Simulation summary

Compound; Space group; System; Functional; Result; measured
MoW₂Si₆; C222; +1.6% isotropic strain within the (100) plane; DFT-r2SCAN; "length of lattice vector a 4.548 Å; cell length b 8.068 Å; c-axis lattice parameter 6.705 Å; theoretical density 8.533 g/cm^3; nearest-neighbor distance averaged over all atoms 2.588 Å; d_min(Mo–first shell) 2.597 Å"; -
PbPS3; -; sheet, +4% biaxial strain in its plane; DFT-HSE06; electron affinity χ 4.28 eV; -
In₂PSb; R-3m; -; revPBE+D3(BJ); "density of states N(E) averaged over approximately EF ± 0.2 eV 0.487 states/eV per atom; Fermi-surface average of vF 7.809 10⁵ m/s"; -
BaSrCrBiS6; F-43m; -; LDA+U; total magnetic moment per atom 0.32 μB per atom; -
MnVB₄; Pmmm; +2.4% isotropic strain within the (100) plane; DFT-PBE; total magnetic moment per atom 0.29 μB per atom; -
2H-BaMnO3; P63/mmc; -0.75% biaxial strain in the (0001) plane; DFT-PBEsol; "max. atomic spin moment ms 2.667 Bohr magnetons; strain energy per atom 1.219 meV per atom; mean in-plane stress (negative in compression) -1.714 GPa"; unstrained BaMnO3 (P63/mmc): ordered moment 1.31 μB (for Mn, 1.7 K, neutron powder diffraction)
HfSi₃O₈; C2/m; -; rSCAN; atomic volume 8.8 Å³ per atom; -
LiH₂N; P4₂/ncm; -; DFT-r2SCAN; hole effective mass (harmonic mean over directions) 1.572 m_0; -
TiSiC₂; P3m1; -; DFT-PBEsol; Debye temperature from elastic constants 676.5 K; -
KNbO3; Amm2; -; AM05; calculated lowest direct band-gap energy E_dir 2.680 eV; -
IrRuSr₄O₈; C2/m; -; DFT-PBEsol; "length of lattice vector a 13.21 Å; cell length b 3.877 Å; c-axis lattice parameter 7.747 Å; theoretical density 6.758 g/cm^3; nearest-neighbor distance averaged over all atoms 2.104 Å; cell angle beta (conventional cell) 107.1 °"; -
PtPdNi2Ge4; Pm; +1% biaxial strain in the (001) plane; DFT-PBEsol; "density of states N(E) averaged over approximately EF ± 0.2 eV 0.277 states/eV per atom; strain energy per atom 1.862 meV per atom; mean in-plane stress (negative in compression) 2.139 GPa"; -
ZnTeO₄; P2/c; -; DFT-PBE; me* 0.21 m_0; -
S; R-3m; -; PBE+D3(BJ); atomic volume 16.4 Å³ per atom; S (Fddd): volume 25.32 Å³/atom (diffraction)
hexagonal graphite (C); -; (0001)-plane biaxial strain: +1%, cell clamped out of plane; r2SCAN+rVV10; "strain energy per atom 6.672 meV per atom; mean in-plane stress (negative in compression) 12.31 GPa"; -
BiLiO₃; R-3; at the lattice parameters of LiNbO₃; HSE06@PBE; calculated Eg 2.84 eV; unstrained BiLiO3 (Pccn): optical gap 1.8 eV (diffuse reflectance)